* ZrSe3 [P21/m]: DFT-PBEsol volume 23 Å³ per atom [observed: volume 23.89 Å³/atom (diffraction)]
* rhombohedral Ni3S2: rev-vdW-DF2 volume 13 Å³ per atom [observed: volume 13.50 Å³/atom (diffraction)]
* half-Heusler TiNiSb: r2SCAN+rVV10 volume 17 Å³ per atom [observed: volume 16.92 Å³/atom (diffraction)]
* orthorhombic LaAu [Pnma, no. 62]: revPBE volume 29 Å³ per atom
* Na2Mg(CO3)2 [R-3]: DFT-PBEsol volume 10 Å³ per atom [observed: volume 10.52 Å³/atom (diffraction)]
* Ga2Sn2S5 [Pna21]: rev-vdW-DF2 volume 24 Å³ per atom [observed: volume 23.33 Å³/atom (diffraction)]
* hexagonal Mn3Sn [P63/mmc, no. 194]: DFT-PBEsol volume 13 Å³ per atom [observed: volume 15.77 Å³/atom (diffraction)]
* Pd2Al [Pnma]: vdW-DF-cx volume 14 Å³ per atom
* chalcanthite (CuSO4·5H2O): RPBE (remark: it relaxed far from the starting structure) volume 11 Å³ per atom [observed: volume 8.55 Å³/atom (295 K, diffraction)]
* orthorhombic Re2P [Pnma, no. 62]: DFT-r2SCAN volume 14 Å³ per atom [observed: volume 13.62 Å³/atom (diffraction)]
* LuNiC2 [Amm2]: DFT-PBEsol volume 11 Å³ per atom
* orthorhombic Cu2ZnSiS4 [Pmn21, no. 31]: DFT-r2SCAN volume 18 Å³ per atom [observed: volume 18.26 Å³/atom (296 K, diffraction)]
* γ-Ni31Si12: LAK volume 11 Å³ per atom [observed: volume 11.01 Å³/atom (diffraction)]
* CeSi [Pnma]: RPBE volume 24 Å³ per atom [observed: volume 24.42 Å³/atom (diffraction)]
* orthorhombic Sr(OH)2 [Pnma, no. 62]: AM05 volume 12 Å³ per atom
* tetragonal PbO [P4/nmm, no. 129]: DFT (LDA) volume 19 Å³ per atom [observed: volume 19.68 Å³/atom (77 K, diffraction)]